Computed values

* monoclinic HfSe₅SnTeZr in Cm: rev-vdW-DF2 DOS near EF (about ±0.4 eV) 0.222 states/eV per atom
* Au4CuIn in C2/m: PET-OMat-S (machine-learned potential) polycrystalline shear modulus in the Voigt-Reuss-Hill approximation 15.10 GPa, E_VRH 43.43 GPa, Poisson's ratio from the Hill-averaged bulk and shear moduli 0.438, polycrystalline longitudinal sound velocity 3.013 km/s, polycrystalline shear wave velocity 0.999 km/s, θD from elastic constants 129.9 K
* monoclinic CsH₂N in Cm, biaxial ε∥ = +1%, (100) plane: DFT-PBEsol wavenumber of the lowest-lying optical phonon at the Brillouin zone centre (negative if imaginary) 42.51 cm-1, mean high-frequency relative permittivity 2.946, n∞ (orientational average) 1.716
* tetragonal MnNiSi₄ in P4/mmm: MACE-MPA-0 (machine-learned potential) (remark: without LO-TO splitting) top zone-centre optical mode 415 cm-1
* rhombohedral BiF₆K₂Rb in R3, biaxial ε∥ = +2%, (112̄0) plane: DFT (LDA) calculated band gap Eg 4.83 eV
* cubic MoV in Fd3̄m: DFT-HSE06 average volume per atom 14.1 A^3/atom
* hexagonal AlO₂Tl in P6₃/mmc: vdW-DF2 DOS near EF (about ±0.2 eV) 0.209 states/eV per atom
* hexagonal AgCu in P6₃/mmc: SCAN formation enthalpy 0.36 eV atom⁻¹
* brookite TiO2 in Pbca: Buckingham (force field) average volume per atom 10.6 A^3/atom; vs experimental value: volume = 10.72 Å³/atom (diffraction)
* orthorhombic Pt₂Ta in Cmcm, +4.5% shear, axes [001] and [100]: PET-MAD-S 1.6 (machine-learned potential) strain energy per atom 10.84 meV/atom, shear stress 4.776 GPa
* Fe6CoNi2Pd3 in C2/m: PET-OMat-S (machine-learned potential) polycrystalline shear wave velocity 2.896 km/s, θD from elastic constants 413.4 K
* MgCdZn2S4 in Cm: TASK calculated band gap Eg 3.58 eV